First-principles data

(210)-oriented orthorhombic Br1 I2 Si1 surface (#62) by r²SCAN+rVV10 => surface energy 0.10 J/m²
CsCl-type RuGa by r²SCAN => energy of formation -0.32 eV per atom [lab value: formation enthalpy = -70.8 kJ/mol (powder, high-temperature direct synthesis calorimetry)]
monoclinic Mg2 O7 Ta2 (#14) by r²SCAN => bulk modulus 143 GPa
monoclinic Fe1 Na3 O3 (#14) by r²SCAN+U => largest atomic moment 3.67 μB, magnetisation 0.00 T, lead of parallel spins over the best other order -144 meV per magnetic atom
(100)-oriented orthorhombic Co5 Mg1 Y12 surface (#71) by r²SCAN => surface energy 1.00 J/m²
tetragonal Mn1 Re1 Rh6 (#123) by r²SCAN => bulk modulus 257 GPa
tetragonal Hf1 Hg1 (#129) by optB86b-vdW => volume 21.2 Å³ per atom
monoclinic P3 Sr1 (#12) by r²SCAN+rVV10 => energy of formation -0.79 eV per atom
antiperovskite Mg3SbN by r²SCAN => volume 16.4 Å³ per atom
BaSrAl4O8 (P21) by r²SCAN => bulk modulus 88 GPa
rhombohedral Bi2 Se4 Sn1 (#166) by HSE => calculated band gap 0.74 eV
orthorhombic CaZrO3 (Pnma) by HSE => calculated band gap 5.68 eV
Ca2FeH6 (Fm-3m) by r²SCAN, under hydrostatic pressure => bulk modulus under hydrostatic pressure 64 GPa
trigonal K1 Mn3 S6 (#164) by r²SCAN+rVV10 (remark: the magnetic order is undecided) => net moment 1.00 μB per atom
monoclinic Co2 Mn5 (#12) by r²SCAN => largest atomic moment 3.41 μB, magnetisation 0.00 T, size of the spin polarisation at Fermi level 0.00 %
anti-Ruddlesden-Popper Sr4Sb2O (I4/mmm) by G₀W₀@HSE06 => least direct gap by G0W0 from HSE06 2.29 eV, excess of the least direct gap over the band gap by G0W0 from HSE06 0.16 eV